Q: What does DFT-PBEsol give for PtCuGe2 (platinum copper germanide) (Pnnm, No. 58)?
A: The a is 5.133 Å, the b-axis lattice constant is 6.409 Å, the c is 3.887 Å, the ρ_calc is 10.49 g/cm³ and the mean nearest-neighbour distance is 2.493 Å.

Task: estimate the DFT-PBE result for Sr2ZnS3 (Pnma) (-2.4% biaxial strain in the (001) plane).
Answer: a 8.331 Å, b-axis lattice constant 3.996 Å, c 16.86 Å, ρ_calc 3.986 g/cm³, mean nearest-neighbour distance 2.556 Å and minimum first-shell distance around S 2.339 Å
Measurements on Sr2ZnS3 (Pnma) find a = 8.458, b = 4.069, c = 16.401 Å (powder, on the paper's own axes).

Task: estimate the DFT-PBE result for TaNb3C4 (tantalum niobium carbide) (Cmmm, No. 65) ((001) biaxial strain, ε = +1%).
Answer: a 6.400 Å, b-axis lattice constant 9.056 Å, c 3.151 Å, ρ_calc 9.232 g/cm³, mean nearest-neighbour distance 2.243 Å and minimum first-shell distance around C 2.235 Å

Task: estimate the DFT (r2SCAN) result for palmierite-type Nb2Ba3O8 (uniaxially strained by +1.5% along [1-100]).
Answer: a 6.121 Å, c 21.28 Å, ρ_calc 5.288 g/cm³, mean nearest-neighbour distance 2.030 Å, minimum first-shell distance around Ba 2.564 Å and longest Ba–X distance (X = first-shell neighbor) 2.789 Å
In the lab, unstrained Nb2Ba3O8 (R-3m) shows a = 6.048, c = 21.289 Å (diffraction).

Task: estimate the DFT-PBEsol result for Hf3Zr (Pmm2) (at 0.5 GPa).
Answer: a 3.167 Å, b-axis lattice constant 5.016 Å, c 5.473 Å, ρ_calc 11.97 g/cm³, mean nearest-neighbour distance 3.100 Å and minimum first-shell distance around Hf 3.098 Å

Q: What does DFT (r2SCAN) give for HfBaGe2Cl (Cc, No. 9) (uniaxially strained by +1.2% along [100])?
A: The a is 16.61 Å, the b-axis lattice constant is 5.378 Å, the c is 6.129 Å, the ρ_calc is 6.174 g/cm³, the mean nearest-neighbour distance is 2.709 Å and the minimum first-shell distance around Cl is 2.638 Å.

Q: What does DFT-PBE give for the W-Cr-Fe compound WCrFe4 (P-3m1, No. 164)?
A: The a is 4.615 Å and the c is 7.600 Å.

Task: estimate the DFT-PBE result for Al2Ga4P3As3 (Cm, No. 8).
Answer: a 14.75 Å, b-axis lattice constant 3.968 Å, c 9.472 Å, ρ_calc 4.052 g/cm³, mean nearest-neighbour distance 2.410 Å and β angle of the conventional unit cell 105.8 deg

Q: What does DFT (r2SCAN) give for In4GaSb5 (indium gallium antimonide) (Imm2, No. 44) (uniaxially strained by +2.4% along [001])?
A: The a is 4.542 Å, the b-axis lattice constant is 22.72 Å, the c is 6.624 Å, the ρ_calc is 5.527 g/cm³, the mean nearest-neighbour distance is 2.776 Å and the minimum first-shell distance around Ga is 2.675 Å.

Task: estimate the DFT-PBEsol result for rutile TiO2 (P42/mnm) (+1.5% uniaxial strain along [001]).
Answer: a 4.568 Å, c 2.983 Å, ρ_calc 4.262 g/cm³, mean nearest-neighbour distance 1.954 Å, minimum first-shell distance around O 1.954 Å and longest O–X distance (X = first-shell neighbor) 1.968 Å
As measured, unstrained TiO2 (rutile, P42/mnm) has a = 4.594, c = 2.959 Å and a density of 4.26 g/cm³ (white pigment).

Task: estimate the DFT (r2SCAN) result for the Na-Li-Pd compound NaLiPd6 (C2/m, No. 12).
Answer: a 8.867 Å, b-axis lattice constant 3.884 Å, c 7.765 Å, ρ_calc 9.227 g/cm³, mean nearest-neighbour distance 2.712 Å and β angle of the conventional unit cell 115.9 deg

Task: estimate the PBE+D3(BJ) result for Ga2TeSe (P63mc, No. 186) ((0001) biaxial strain, ε = +3%).
Answer: a 4.052 Å, c 15.96 Å, ρ_calc 5.063 g/cm³, mean nearest-neighbour distance 2.534 Å, minimum first-shell distance around Se 2.564 Å and longest Se–X distance (X = first-shell neighbor) 2.564 Å